Simulation summary

We ran DFT (r2SCAN) on W2IrScY2O12 (P21) and found that its atomic volume is 12.0 Å^3/atom. We ran DFT (r2SCAN) on TaW4C5 (P63/mmc) and found that its atomic volume is 10.6 Å^3/atom. When Au3CuSb4P8F48 (P1) is calculated with HSE06+D3, the atomic volume is 16.1 Å^3/atom. In the lab, Sr2Sn (Pnma) shows a volume of 37.95 Å³/atom (diffraction). When Sr2Sn (Pnma) is calculated with r²SCAN+rVV10, the atomic volume is 37.7 Å^3/atom. When Sn3Ni4Sb9 (Cm) is calculated with DFT (r2SCAN), the atomic volume is 23.9 Å^3/atom. We ran r²SCAN+rVV10 on Li2Ge2O5 (Ccc2) and found that its atomic volume is 12.4 Å^3/atom. When YAgCs2Cl6 (Fm-3m) is calculated with r²SCAN+rVV10, the atomic volume is 30.0 Å^3/atom. When ZnTi2O (Cmcm) is calculated with DFT (r2SCAN), the atomic volume is 12.5 Å^3/atom. When Al6TiZr (P4/mmm) is calculated with DFT (r2SCAN), the atomic volume is 16.6 Å^3/atom. We ran DFT (r2SCAN) on Fe3As2 (C2/m) and found that its atomic volume is 13.8 Å^3/atom. When Ca3N22 (Cmmm) is calculated with DFT (r2SCAN), the atomic volume is 21.3 Å^3/atom. When K3SbS3 (P213) is calculated with r²SCAN+rVV10, the atomic volume is 29.5 Å^3/atom.